The Cu$_\text{Co}$ defect in natrochalcite-type NaH$_{3}$Co$_{2}$Mo$_{2}$O$_{10}$ (1 out of 4) was studied in PBEsol (remark: doubtful: the cell isn't fully relaxed), where its net spin moment of the cell equals 8.162 μB and its largest spin moment on one atom equals 2.486 μB.

A (10-10) slab of HfCuZn (P-62m) (film thickness 17.5 Å) was studied in BLYP, where its work function equals 3.1 eV.

Th3P4-type Pa$_{3}$As$_{4}$ was studied in HSE06, where its density of states within about 0.4 eV of the Fermi level equals 0.982 states/eV per atom.

Within AM05, the Co$_\text{Pt}$ defect in HfPtNi$_{4}$ (F-43m) (1 out of 4) (remark: doubtful: the run may have ended in a false, metastable or unconverged electronic or spin state) is found to have a density of states within about 0.4 eV of the Fermi level of 1.282 states/eV per atom, a net spin moment of the cell of 0.000 μB and a largest spin moment on one atom of 0.000 μB.

Within LDA, Hf$_{2}$ZrCo (Cmc2$_{1}$) (remark: doubtful: it includes the strain energy of another functional's geometry) is found to have a formation energy of -0.2 eV per atom.

NbTa$_{8}$ (I4/mmm) was studied in r2SCAN+D3(BJ), where its volume equals 18 Å³ per atom.

Within HSEsol, Ag$_{3}$BrI$_{2}$ (Imm2) is found to have a computed smallest direct gap of 2.275 eV and a hole mass (harmonic mean over directions) of 0.546 m_e.

The neutral V$_\text{Ge}$ defect (4-fold site) in Sr$_{2}$Au$_{4}$Ge$_{3}$As (P-4m2) (calculated in a cell of 30 atoms) was studied in PBEsol, where its density of states within about 0.4 eV of the Fermi level equals 0.387 states/eV per atom.

Mn$_{6}$Ge$_{2}$P (P-62m) was studied in PBEsol (remark: doubtful: it relaxed to a cell whose proportions differ from the given one's by over 8%), where its density of states within about 0.4 eV of the Fermi level equals 0.843 states/eV per atom, its spin polarisation near the Fermi level equals 43.91 % and its largest spin moment on one atom equals 2.631 μB.

Within PBEsol, the neutral V$_\text{Ti}$ defect (site 1 of 3) in Ti$_{5}$TaAl$_{2}$C$_{4}$ (P-3m1) (48-atom supercell, referenced to the pure elements) is found to have a formation energy of 5.3 eV.

Within HSE06, RbK2H2F (I4/mmm) is found to have a formation energy of -1.1 eV per atom.

A (010) slab of Al$_{2}$GaP$_{2}$As (Imm2) (film thickness 3.9 Å) was studied in HSE06@PBE, where its computed smallest direct gap equals 2.876 eV.

A neutral Mg vacancy (next to 3 Se and 1 Te) in Mg2Cd3Se2Te3 (Cm) (30-atom cell, from the pure elements) was studied in HSE06 (remark: doubtful: it includes the strain energy of another functional's geometry), where its formation energy equals 5.2 eV.

A neutral Cr vacancy in a sheet of Cu2CrS4 (28-atom cell) was studied in r2SCAN, where its ionization potential equals 5.7 eV.

A sheet of InSbO$_{3}$ (R-3) (2 layers thick) was studied in MS0 (remark: doubtful), where its mean electron effective mass equals 1.33 electron masses.

Within r2SCAN, a (010) slab of La$_{3}$PtCu (C2/m) (film thickness 8.1 Å) is found to have a mean distance to the nearest neighbour of 2.768 Å, a distance between the film's outermost nuclei of 6.300 Å and a shortest distance between two atoms of 2.469 Å.

Within optB86b-vdW, the neutral O$_\text{i}$ defect in lead(II) zirconate (Imma) (calculated in a cell of 30 atoms) is found to have a net spin moment of the cell of 2 μB and a largest spin moment on one atom of 0.917 μB.

Al$_{4}$PAsSb$_{2}$ (Amm2) was studied in WC, where its volume equals 26 Å³ per atom.

The Sn$_\text{P}$ defect in BaAuP (P6$_{3}$/mmc) (5.56% Sn doping) was studied in r2SCAN+SOC, where its density of states within about 0.4 eV of the Fermi level equals 0.145 states/eV per atom.

Within N12, a (010) slab of Ca$_{2}$ZnNAs (P2$_{1}$/m) (film thickness 3.8 Å) is found to have a computed smallest direct gap of 0.543 eV.

Sr$_{2}$PdAl (R3m) was studied in r2SCAN, where its computed band gap equals 0.0 eV.

Within HSE06, the neutral Sb$_\text{Sn}$ defect in Sn$_{3}$Sb$_{4}$ (P-43m) (calculated in a cell of 28 atoms) is found to have a computed gap between filled and empty levels of 0.000 eV.

MnPt$_{12}$In$_{3}$ (P4/mmm) was studied in r2SCAN-L, where its density of states within about 0.4 eV of the Fermi level equals 0.692 states/eV per atom, its spin polarisation near the Fermi level equals 10.30 % and its largest spin moment on one atom equals 3.811 μB.

The Bi$_\text{Se}$ defect in magnesium selenide (P4$_{2}$/mnm) (1 out of 16) was studied in MVS (remark: doubtful), where its computed widest gap near the Fermi level equals 1.540 eV. Experimentally, undoped MgSe (zinc blende, F-43m) has a band gap of 4.05 eV (300 K).

Ca$_{3}$Au$_{2}$AgIn$_{3}$ (P31m) was studied in PBEsol, where its density of states within about 0.4 eV of the Fermi level equals 0.522 states/eV per atom.

Within HSE06, a (110) slab of HfMnAu$_{4}$ (P4/mmm) (film thickness 9.8 Å) is found to have a work function of 4.6 eV.

cadmium metastannate (Pnma) was studied in HSEsol, where its computed smallest direct gap equals 2.512 eV. When it is measured, the band gap is 3.0 eV (powder).

Within r2SCAN, a (001) slab of Ir$_{2}$Co$_{5}$ (C2/m) (film thickness 16.8 Å) (remark: doubtful: two programs disagree under PBEsol) is found to have a density of states within about 0.2 eV of the Fermi level of 0.807 states/eV per atom.

Within MACE-MPA-0 (machine-learned potential), the Ag$_\text{Sr}$ defect in strontium dialuminate (C2/c) (1 out of 4) is found to have a substitution energy of 6.5 eV.

Within PBEsol, a (001) slab of IrPtGe$_{2}$ (P2$_{1}$/m) (film thickness 18.6 Å) is found to have a surface energy of 1.7 J/m².

Within HSE06, the Au$_\text{Cd}$ defect (next to 1 S and 3 Te) in Cd$_{3}$Zn$_{5}$S$_{2}$Te$_{6}$ (Cm) (1 out of 6) is found to have a computed widest gap near the Fermi level of 0.826 eV and a computed gap between filled and empty levels of 0.000 eV.

Within HSE06, a (001) slab of protactinium(IV) chloride (I4$_{1}$/amd) (film thickness 7.5 Å) is found to have a largest spin moment on one atom of 0.910 μB.